Computed values

Compound & Space group & System & Functional & Result & measured \\
\hline
L12 InAg$_{3}$ & - & - & r²SCAN+rVV10 & spin polarisation of the current, negative for the minority spin 0.00 %; root-mean-square Fermi velocity 13.57 10⁵ m/s; lowest plasma frequency of any direction 8.63 eV; resistivity times mean free path 9.2 10⁻¹⁶ Ω m²; resistivity times mean free path, along the best axis 9.2 10⁻¹⁶ Ω m²; resistivity times mean free path, along the worst axis 9.2 10⁻¹⁶ Ω m² & - \\
Ga$_{2}$ZnGeN$_{4}$ & I-4, No. 82 & - & r2SCAN & calculated band gap 1.96 eV & Ga2ZnGeN4 (alloy, P63mc): band gap 3.02 eV \\
Zr$_{3}$Nd$_{2}$O$_{9}$ & P-1, No. 2 & - & r2SCAN & static permittivity 31.6 & - \\
Ga$_{2}$Zn$_{9}$Na & I4$_{1}$/amd, No. 141 & (110) surface plane & r2SCAN & surface energy 0.74 J/m2 & - \\
TiAuGa & F-43m & - & HSE06 & calculated least direct gap 1.37 eV & - \\
TiMg$_{2}$O$_{3}$ & P6$_{3}$/mmc, No. 194 & temperature: 300 & Boltzmann equation in PBEsol & mean lattice thermal conductivity at 300 K by the Boltzmann equation in PBEsol 38.56 W/(m K); lattice thermal conductivity in its worst direction at 300 K by the Boltzmann equation in PBEsol 25.62 W/(m K); ratio of the best direction's lattice thermal conductivity to the worst's at 300 K by the Boltzmann equation in PBEsol 1.76; mean width of the phonons, as a share of their frequency, at 300 K by the Boltzmann equation in PBEsol 0.39 %; share of the lattice thermal conductivity that is tunnelling between modes at 300 K by the Boltzmann equation in PBEsol 0.97 % & - \\
Ti$_{3}$La$_{2}$O$_{9}$ & P2$_{1}$/m, No. 11 & - & r²SCANh & calculated band gap 3.54 eV & - \\
Ra3Sn2O5S2 & I4/mmm & - & r²SCAN+rVV10, averaged at 300 K & mean hole mass 0.96 mₑ & - \\
Th$_{6}$Rb$_{12}$Se$_{19}$ & P1, No. 1 & - & r²SCAN+rVV10 & calculated band gap 2.26 eV & - \\
Ti$_{4}$AlSi$_{2}$N$_{8}$ & R3m, No. 160 & - & r2SCAN & energy of formation -1.60 eV/atom & - \\
NiSi$_{4}$P$_{3}$ & R3m, No. 160 & spin-orbit: if heavy & isotropic Eliashberg theory in r²SCAN & superconducting temperature by isotropic Eliashberg theory in r2SCAN, with any correction for spin-orbit coupling 0.0 K & - \\
spinel zinc gallate & Fd-3m, No. 227 & - & HSE06 & lattice thermal conductivity along a at 300 K by the Boltzmann equation in HSE06 23.32 W/(m K); lattice thermal conductivity along b at 300 K by the Boltzmann equation in HSE06 23.32 W/(m K); lattice thermal conductivity along c at 300 K by the Boltzmann equation in HSE06 23.32 W/(m K); free path beyond which half of the heat is carried at 300 K by the Boltzmann equation in HSE06 182.2 nm; mean lattice thermal conductivity with one isotope of each element at 300 K by the Boltzmann equation in HSE06 23.68 W/(m K); share of the heat-carrying phonons' scattering that is by four-phonon collisions at 300 K by the Boltzmann equation in HSE06 4.2 % & thermal conductivity 22.1 W/(m K) (single crystal, 295 K, laser flash diffusivity), thermal conductivity 19.46 W/(m K) (polycrystal, 295 K) \\